DFT results

As measured, TiO2 (P42/mnm) has a = 4.594, c = 2.959 Å (rutile). With SCAN, we obtain for rutile (titania) an a-axis lattice constant of 4.588 angstrom and a c-axis lattice parameter of 2.949 angstrom.
Experiment gives Mo3Si (Pm-3n) a formation enthalpy of -125.2 kJ/mol (298 K, combustion calorimetry). With rVV10, we obtain for A15 trimolybdenum silicide in #223 a heat of formation of -0.24 eV atom⁻¹.
In the lab, Cs2ZnGe3S8 (phase not stated) shows a band gap of 3.32 eV. Calculations on Cs2ZnGe3S8 in P21/c (on the r2SCAN+rVV10 structure) with HSE06 with spin-orbit coupling (remark: it relaxed far from the starting structure) yield a computed E_gap of 3.20 eV.
Calculations on ZrTe3O8 in Ia-3 with B3LYP (remark: of the electrons alone, at long wavelengths) yield a RI of 1.98 and a n_max − n_min of 0.000.
When Cs4PbBr6 (R-3c) is measured, the highest zone-centre phonon is 126 cm⁻¹ (film, Raman spectroscopy). With SCAN, we obtain for zero-dimensional perovskite tetracesium lead hexabromide (remark: without LO-TO splitting) a highest phonon wavenumber at q = 0 (without LO–TO splitting) of 123 cm⁻¹.
When WB2 (P63/mmc) is measured, a = 2.984, c = 13.886 Å (polycrystal, powder XRD). Calculations on hP12-tungsten diboride in #194 with PBE+D3 yield an a-axis lattice constant of 2.993 angstrom and a c-axis lattice parameter of 13.970 angstrom.
In the lab, Na2O (Fm-3m) shows a formation enthalpy of -414.22 kJ/mol (298.15 K). With PET-OMATPES (a learned potential that was trained on r2SCAN), at its own relaxed structure and not DFT's, we obtain for antifluorite disodium oxide a heat of formation of -1.38 eV atom⁻¹.
As measured, PbTe (Fm-3m) has a refractive index of 5.64 (infrared). Calculations on altaite (lead(II) telluride) (structure relaxed with r2SCAN+rVV10) with r²SCAN (remark: of the electrons alone, at long wavelengths) yield a RI of 4.84 and a n_max − n_min of 0.000.
With rev-vdW-DF2, we obtain for CrB-type scandium monosilicide a mean atomic volume of 17.9 Å³ per atom.
Experimentally, BiTeCl (P63mc) has a band gap of 0.77 eV (an absorption edge that doping may raise slightly, at 5 K, by infrared transmission, on thin flakes). Calculations on BiTeCl in P63mc (on the r2SCAN+rVV10 structure) with an optimally tuned hybrid with spin-orbit coupling yield a computed E_gap of 0.91 eV.
Experiment gives CaIrO3 (Cmcm) a band gap of 0.34 eV (post-perovskite, resistivity). Calculations on calcium iridate in #63 with HSE06+D3 yield a computed E_gap of 1.29 eV.
With vdW-DF-cx, we obtain for Cs2In2(Te4O10)(TeO3)2 in P-1 a heat of formation of -1.34 eV atom⁻¹.